Computed values

Pt (space group Fm-3m) by r2SCAN+rVV10 → average volume per atom 15 Å³ per atom [lab value: volume = 15.09 Å³/atom (diffraction)]
Ca2BNF12 (space group No. 166), no spin by r2SCAN0 → average volume per atom 14 Å³ per atom
Ru5Ir7 (space group No. 8) by DFT-r2SCAN → average volume per atom 14 Å³ per atom
marcasite LiO2 (space group Pnnm) by DFT-r2SCAN → average volume per atom 9 Å³ per atom [lab value: volume = 9.61 Å³/atom (diffraction)]
SrMoO3 (space group No. 62) by DFT-r2SCAN → average volume per atom 13 Å³ per atom
CuIn8As7S32 (space group I-4) by r2SCAN+rVV10 → average volume per atom 25 Å³ per atom
LiCu6Zn3 (space group No. 11) by DFT-r2SCAN → average volume per atom 12 Å³ per atom
Cu2HgGeSe2S2 (space group No. 5) by DFT-HSE06 → average volume per atom 22 Å³ per atom